F<sub>13</sub>Nb<sub>2</sub>Sc<sub>2</sub> (space group P-1) was studied in DFT (r2SCAN) (remark: the magnetic order is undecided), where its maximum local moment m<sub>max</sub> equals 0.77 μ_B, its magnetization equals 0.15 T and its ferromagnetic stabilization energy relative to the lowest competing magnetic order equals 0.0 meV per magnetic atom.
AlFS (space group P4<sub>2</sub>/mmc) was studied in DFT (PBEsol), where its V/N equals 14 A^3/atom.
Within r²SCAN+rVV10, Ba<sub>5</sub>Bi<sub>3</sub> (space group P6<sub>3</sub>/mcm) is found to have a modulus of rigidity (G) of 16 GPa and a tensile modulus of 40 GPa.
Within hybrid DFT (HSE06), CsCuHfTe3 (space group Cmcm) is found to have a theoretical E<sub>gap</sub> of 0.3 eV.
Within DFT (r2SCAN), the (100) surface of Ga2S3 (space group C2/m) is found to have a surface energy of 0.1 J/m2.
Within DFT (r2SCAN), the (011) surface of orthorhombic RhSi is found to have an electron work function of 4.7 eV.
The (100) surface of HgGa2O4 (space group Fd-3m) was studied in DFT (r2SCAN), where its surface energy equals 0.8 J/m2.
Within r²SCAN+rVV10, GeSc<sub>4</sub>Se<sub>3</sub> (space group I4/mmm) is found to have a degree of elongation of the equilibrium particle shape of 1.05, an equilibrium morphology flatness of 1, an average surface energy of the equilibrium crystal shape of 0.80 J/m2, a nanoparticle formation energy (size 5 nm) of -1.541 eV/atom and a sphericity of the Wulff shape of 0.82.
Within DFT (r2SCAN), BaCaPt<sub>4</sub>U<sub>2</sub> (space group P2/c) is found to have a volumetric mass density of 12.07 g/cc, a decomposition energy (negative if stable) of 22 meV atom⁻¹, a cohesive energy of 5.59 eV/atom and a density of states at the Fermi energy of 0.87 per eV per atom.
C<sub>2</sub>LiO<sub>2</sub>TaZr<sub>2</sub> (space group R-3m) was studied in DFT (PBEsol), where its modulus of rigidity (G) equals 99 GPa and its tensile modulus equals 248 GPa.
Within hybrid DFT (HSE06), IrPt<sub>2</sub>Sb<sub>3</sub>Sc<sub>2</sub>Zr (space group Imm2) is found to have a theoretical smallest valence-to-conduction band separation at the same k-point of 1.59 eV, a theoretical band gap with SOC of 1.15 eV, a volumetric mass density of 9.88 g/cc and a decomposition energy (negative if stable) of 16 meV atom⁻¹.
N<sub>4</sub>ScW<sub>2</sub> (space group Pnnm) was studied in DFT (r2SCAN), where its bulk modulus equals 242 GPa.
Within DFT (r2SCAN), Ca<sub>2</sub>Ce<sub>4</sub>HfN<sub>8</sub> (space group I4/mmm) is found to have a magnetization M of 0.0 μB/atom.
Within DFT (r2SCAN), Hf<sub>5</sub>MnSb<sub>3</sub> (space group P6<sub>3</sub>/mcm) is found to have a bulk modulus of 124 GPa.
Within G₀W₀@r²SCAN (with r²SCAN's spin-orbit coupling added), Cd4ZnBe3S8 (space group P1) is found to have a theoretical E<sub>g</sub>^dir (G0W0+SOC) of 3.75 eV and a theoretical energy difference between the lowest direct and fundamental quasiparticle gaps (G₀W₀ including spin–orbit coupling) of 0.00 eV.
TaTe<sub>2</sub>V<sub>3</sub> (space group C2/m) was studied in PBEsol, with faces that a learned potential relaxed and DFT didn't, where its E<sub>f</sub> (5 nm NP, from slabs relaxed by MLIP, not DFT) equals -0.050 eV/atom.
BiCs<sub>4</sub>NbO<sub>3</sub>Rb (space group Pca2<sub>1</sub>) was studied in r²SCAN+rVV10, where its bulk modulus equals 10 GPa.
Within DFT (r2SCAN), Pt<sub>8</sub>V (space group I4/mmm) is found to have a volumetric mass density of 19.85 g/cc, a decomposition energy (negative if stable) of -31 meV atom⁻¹, a cohesive energy of 5.86 eV/atom and a density of states at the Fermi energy of 1.06 per eV per atom.
AuNa<sub>23</sub>O<sub>36</sub>Si<sub>12</sub> (space group P1) was studied in hybrid DFT (HSE06), where its magnetization M equals 0.0 μB/atom.
AlPSi (space group R3m) was studied in DFT (r2SCAN), where its V/N equals 20 A^3/atom.
BO<sub>4</sub>Ta (space group I4<sub>1</sub>/a) was studied in DFT (r2SCAN), where its theoretical E<sub>gap</sub> equals 3.6 eV.
Within DFT (r2SCAN), Au<sub>4</sub>Pd<sub>5</sub>Sn (space group P4/m) is found to have a volumetric mass density of 14.53 g/cc, a decomposition energy (negative if stable) of 12 meV atom⁻¹, a cohesive energy of 3.98 eV/atom and a density of states at the Fermi energy of 0.26 per eV per atom.
Within r²SCAN+D4, Bi<sub>3</sub>Br<sub>7</sub>S (space group P3m1) is found to have a magnetization M of 0.0 μB/atom.
As<sub>3</sub>BGa<sub>2</sub> (space group Cc) was studied in hybrid DFT (HSE06), where its theoretical smallest valence-to-conduction band separation at the same k-point equals 1.81 eV and its theoretical band gap with SOC equals 1.50 eV.
Within hybrid DFT (HSE06), Y3BiO6 (space group R-3) is found to have a theoretical E<sub>gap</sub> of 3.8 eV.
Within DFT (r2SCAN), CaGeO<sub>6</sub>SrTi (space group R3) is found to have a ΔH<sub>f</sub> of -3.0 eV/atom.
Within the study of adsorption in BEEF-vdW (on RPBE's structures), the (10-11) surface of Ni<sub>3</sub>RhSe<sub>8</sub> (space group R-3) (slab: large) is found to have a BEEF-vdW error estimate for E<sub>ads</sub>(S) of 0.12 eV.
Within DFT (r2SCAN), Ba<sub>4</sub>H<sub>6</sub>Lu<sub>3</sub>NaO<sub>6</sub> (space group R-3) is found to have a bulk modulus of 67 GPa.
The (211) surface of Ga<sub>2</sub>NV<sub>3</sub> (space group P4<sub>1</sub>32) was studied in DFT (r2SCAN), where its surface energy equals 2.0 J/m2.
Within hybrid DFT (HSE06), Ag<sub>2</sub>BeS<sub>4</sub>Si (space group I-4) is found to have a theoretical E<sub>gap</sub> of 3.4 eV.
As measured, ZnGeN2 (Pna21) has a volume of 11.40 Å³/atom (diffraction). Within DFT (r2SCAN), ZnGeN2 (space group Pmc21) is found to have a V/N of 11 A^3/atom.
The (101) surface of CaO<sub>7</sub>Ti<sub>3</sub> (space group P2<sub>1</sub>/m) was studied in DFT (r2SCAN), where its surface energy equals 0.7 J/m2.